Calculations on CaCuGeSi2 in I4mm with vdW-DF3-opt2 yield an electronic density of states near the Fermi level (within about 0.2 eV) of 0.211 states/eV per atom.

Calculations on AgBaAsSe₃ in #11 with DFT (PBEsol) yield an atomic volume of 24.7 Å3/atom.

With r2SCAN meta-GGA, we obtain for Al5P2As2Sb in I-4m2 (remark: doubtful: two programs disagree under PBEsol) a unit-cell parameter c of 28.41 angstrom.

With rev-vdW-DF2, we obtain for ThSi2-type yttrium disilicide in #141 (+1% biaxial strain in the (001) plane) an electronic density of states near the Fermi level (within about 0.2 eV) of 0.419 states/eV per atom, an energy difference ΔE with respect to the unstrained lattice of 0.898 meV atom⁻¹ and a direction-averaged in-plane stress σip (positive for tension) of 0.625 GPa.

With evGW0@r²SCAN, we obtain for ScCsSeTe in #160 a computed bandgap energy of 2.56 eV.

With EAM (force field), we obtain for Pd5Ag3 in Cmmm (+0.8% uniaxial strain along [010]) an energy difference ΔE with respect to the unstrained lattice of 0.197 meV atom⁻¹ and a uniaxial tensile stress (negative in compression) of 0.513 GPa.

With DFT (PBEsol), we obtain for Co2NiAl3 in C2/m a lattice parameter along the a axis of 8.348 angstrom, a b lattice parameter of 3.795 angstrom, a unit-cell parameter c of 4.914 angstrom, a density ρ of 6.041 g/cc, a ⟨dNN⟩ of 2.397 angstrom and an angle between the a and c axes of the conventional cell of 114.6 deg.

With r2SCAN meta-GGA, we obtain for LuAl2Si2 in P-3m1 (remark: without LO-TO splitting) a highest optical phonon frequency at Γ of 385 cm-1.

With r2SCAN meta-GGA, we obtain for CdInAsS in R3m an atomic volume of 27.1 Å3/atom.

Calculations on Be₂SeTe in #122 with r²SCAN+D3(BJ) yield a lowest Γ-point phonon frequency excluding acoustic modes (imaginary reported as negative) of 117.2 cm-1, a direction-averaged optical dielectric constant of 6.351, a directionally averaged long-wavelength refractive index of 2.520 and a Δn (ne − no) of 0.004.

With r2SCAN meta-GGA, we obtain for In₂YNaCl₆ in #146 (remark: without LO-TO splitting) a highest optical phonon frequency at Γ of 275 cm-1.

With r2SCAN meta-GGA, we obtain for AuSr₂Si in #38 a density ρ of 5.683 g/cc, a ⟨dNN⟩ of 2.852 angstrom, a lattice parameter along the a axis of 4.539 angstrom, a b lattice parameter of 4.816 angstrom, a unit-cell parameter c of 10.70 angstrom and an average distance from the Au site to its 2 nearest neighbors of 2.515 angstrom.

Calculations on Ca₄PBiBrCl in #10 with DFT-LDA yield an average electron effective mass of 0.31 mₑ.

With r²SCAN+D3(BJ), we obtain for Y₂CBr₂ in #166 (+3.6% shear strain between [11-20] and [0001]) a computed bandgap energy of 1.15 eV.

With HSE06 hybrid DFT, we obtain for Zn₄BeSe₃Te₂ in #44 (-1.5% uniaxial strain along [010]) a computed bandgap energy of 2.30 eV.

Calculations on Sn₂Ru₂LaSc in #99 with DFT (PBEsol) yield an electronic density of states near the Fermi level (within about 0.2 eV) of 0.608 states/eV per atom, a polycrystalline shear modulus in the Voigt-Reuss-Hill approximation of 24.74 GPa, an E_VRH of 66.97 GPa, a second-order elastic constant C11 of 155.9 GPa, a second-order elastic constant C12 of 74.25 GPa and a second-order elastic constant C13 of 41.08 GPa.

Calculations on CsKS in R-3m with PET-OMAD-S (machine-learned potential) yield an atomic volume of 37.9 Å3/atom.

Calculations on AgTaO3 in Pm-3m with PET-OMAD-S (machine-learned potential) yield an atomic volume of 12.3 Å3/atom. As measured, AgTaO3 (R3c) has a volume of 12.10 Å³/atom (diffraction).

With DD-RSH-CAM, we obtain for AlK₂H₅ in #123 a computed bandgap energy of 4.94 eV.

With HSE06 hybrid DFT, we obtain for ZnCdSeTe in #9 a computed minimum direct band gap of 1.688 eV.

Calculations on Sc₂LaO₄I in #123 with r2SCAN meta-GGA yield a harmonic mean of the directional hole effective masses of 0.602 mₑ.

With rSCAN, we obtain for ε-titanium monoxide (+1.5% biaxial strain in the (0001) plane) an atomic volume of 10.5 Å3/atom. Measurements on unstrained TiO (Fm-3m) find a volume of 9.11 Å³/atom (diffraction).

Calculations on Pt₂Co₃Cu in #10 with EAM (force field) yield a lowest Γ-point phonon frequency excluding acoustic modes (imaginary reported as negative) of 60.48 cm-1.

Calculations on SnPd₂AgAu₂ in #115 with DFT (PBEsol) yield an electronic density of states near the Fermi level (within about 0.2 eV) of 0.342 states/eV per atom, an unscreened plasma energy averaged over polarisation directions of 4.456 eV, an ωp (basal plane) of 4.421 eV, an intraband plasma frequency ωp (E ∥ c) of 4.524 eV, a product of resistivity and electron mean free path, averaged over directions of 17.61 10⁻¹⁶ Ω m² and a ρ0λ within the basal plane of 18.65 10⁻¹⁶ Ω m².